Crystal	Space group	Case	Theory	Average volume per atom [Å³/atom]	expt.
rhombohedral CuAg₇O₄	R-3m	-1% biaxial strain in the (10-10) plane	CHGNet 0.3.0 (machine-learned potential)	18	-
cubic caesium iodide	-	-	AM05	49	volume = 47.62 Å³/atom (diffraction)
trigonal ordered VSnS₃.₅Se₀.₅	P3m1	+2% uniaxial strain along [11-20]	PET-OMat-S+D3(BJ) (machine-learned potential)	20	-
monoclinic ordered PtSi₀.₂₅Ge₀.₇₅	Pm	+3% biaxial strain in the (100) plane	rSCAN	17	-
GaAlN2	Pmmn	-	MACE-MPA-0 (machine-learned potential)	9	-
Ge2Sc2STe4	Cm	-	r2SCAN	28	-
Pd2Ni2GeSi3	Pm	+0.75% uniaxial strain along [001]	PBE	14	-
orthorhombic zinc tin trioxide	Pnma	-	SevenNet-l3i5 (machine-learned potential)	12	-
orthorhombic ThIr	Cmcm	-	PET-OMat-S (machine-learned potential)	24	-
tetragonal WCu	P4/nmm	-	PET-OMat-S (machine-learned potential)	14	-
trigonal TaMoS₂Se₂	P3m1	at 1.5 GPa	PBE+D3(BJ)	19	-
triclinic ordered HgS₀.₅Se₀.₂₅Te₀.₂₅	P1	Cm order with 54% unlike pairs	Stillinger-Weber (force field)	28	-
half-Heusler TiPtGe	-	+0.8% uniaxial strain along [001]	PBEsol	17	-
Pt8Ge3Si	Pmm2	-	PBEsol	15	-
tetragonal SrEuTi₂O₆	I-42m	-	LDA	11	-
rhombohedral Cs₂AgMn₃F₁₂	R-3m	-	PBE+U	17	-
Cs2Pb2Cl3Br3	P-4m2	at 4 GPa	PET-MAD-S 1.6 (machine-learned potential)	34	-
monoclinic Li₂NiZrO₄	C2/m	-0.8% uniaxial strain along [010]	PBE	10	-
hexagonal MoTiN₂	P-6m2	-	PET-MAD-S 1.6 (machine-learned potential)	10	-
tetragonal MoPt	P4/mmm	-	r2SCAN	15	-
rhombohedral GaLuO₃	R3	-	optB88-vdW	12	-
Pt2GeSi	Pmn21	+3% biaxial strain in the (001) plane	PET-MAD-S 1.6 (machine-learned potential)	16	-
rhombohedral BaAl₂HfO₆	R32	-	r2SCAN+rVV10	11	-
rhombohedral ZrNb₄C₂N₃	R3m	-	PET-MAD-S 1.6 (machine-learned potential)	11	-